Computed values

crystal, symmetry, case, functional, remark, volume [Å³/atom], experiment
B6 Hf2 Sc1, "P6/mmm, hexagonal", -, LDA, -, 9.5, -
IrPdCuGa, F-43m, +1% biaxial strain in the (001) plane, PBEsol, -, 13.4, -
P2 Pd1, "C2/c, monoclinic", -, PET-OMAD-S (machine-learned potential), -, 16.4, -
Be2 Cd3 S1 Se4, "Imm2, orthorhombic", -, PET-MAD-S 1.6 (machine-learned potential), -, 22.9, -
ordered HgS0.25Se0.75, "P3m1, trigonal", -, PET-OMAD-S (machine-learned potential), -, 27.9, -
A15 Mo3Sn, -, -, HSE06, -, 16.3, -
Cu1 Ge4 Ni1, "R-3m, rhombohedral", -, HISS, doubtful: it relaxed to a cell whose proportions differ from the given one's by over 8%, 16.1, -
Ga2Te5, I4/m, -1.2% biaxial strain in the (001) plane, PET-MAD-S 1.6 (machine-learned potential), -, 31.8, -
GaP, Cmc21, -, PBEsol, -, 20.1, GaP (F-43m): volume 20.24 Å³/atom (diffraction)
SnSi4C, Imm2, at 12 GPa, PBEsol, -, 16.6, -
K2 Se4 Ta1 Tl1, "I-42m, tetragonal", -, PET-OMat-S (machine-learned potential), -, 33.5, -
Hf2ZrS6, Cm, +1% uniaxial strain along [100], r2SCAN+D3(BJ)-ATM+SOC, -, 22.4, -
Ge4 Ir4 La1 Sr1, "Cmmm, orthorhombic", -, r2SCAN, -, 18.8, -
As2 Bi1 Ge2 Mg2 P1, "C2, monoclinic", -, MACE-MPA-0+D3(BJ) (machine-learned potential), -, 25.5, -
Ca2PtH4, I4/mmm, -, PBEsol, -, 11.7, -
ScRh2In, Fm-3m, -, PBEsol, -, 16.0, -
pyrochlore Lu2Ti2O7, "Fd-3m, cubic", (001) in-plane biaxial strain of +0.5%, PBEsol, -, 11.3, -
Au1 La1 S1 Sr1 Te2, "Cmcm, orthorhombic", -, PET-OMat-S (machine-learned potential), -, 29.5, -
Cd2 Hg1 S3 Se1 Zn1, "Pm, monoclinic", -, Stillinger-Weber (force field), -, 24.3, -
Al2 In3 P3 Sb2, "R3m, rhombohedral", -, PBEsol, -, 26.8, -
pyrochlore Sc2Si2O7, Fd-3m, -2% biaxial strain in the (111) plane, r2SCAN, -, 8.9, unstrained Sc2Si2O7 (C2/m): volume 11.47 Å³/atom (diffraction)
TaV3Pd4, I4mm, -, PET-OMat-S (machine-learned potential), -, 15.0, -
Au2 Ge1 Te4 Zn1, "I-4, tetragonal", -, HSE06, -, 29.9, -
Bi1 Hg1 In1 Se1, "R3m, rhombohedral", -, PET-OMAD-S (machine-learned potential), -, 33.4, -
Ag1 Ba1 Bi1 Sr1, "F-43m, cubic", 2 GPa, PBEsol, -, 31.5, -
Al1 As1 P1 Tl1, "R3m, rhombohedral", -, HSE06, -, 25.0, -
AuCuSb2Se4, I-4, -, r2SCAN+D3(BJ), -, 28.0, -
As1 Ga1 In4 Sb4, "Imm2, orthorhombic", 4.5 GPa, r2SCAN, -, 30.1, -
Cd1 S3 Te2 Zn4, "R3m, rhombohedral", 1 GPa, HSE12s, -, 24.2, -
Ga1 In1 Li2 O4, "I-4, tetragonal", 6 GPa, LDA, -, 10.9, -
Al1 Mn1 Pt1 Rh1, "F-43m, cubic", -, WC, -, 13.9, -
Ag2 Ge1 Mg1 O4, "I-4, tetragonal", -, PET-MAD-S 1.6 (machine-learned potential), -, 13.8, -